First-principles data

| Compound | Symmetry | Method | Volume [Å³/atom] | experiment |
|---|---|---|---|---|
| O6 Pb2 Sb1 Y1 | No. 5 | DFT (r2SCAN) | 14.5 | O6 Pb2 Sb1 Y1 (C2/c): volume 14.33 Å³/atom (300 K, diffraction) |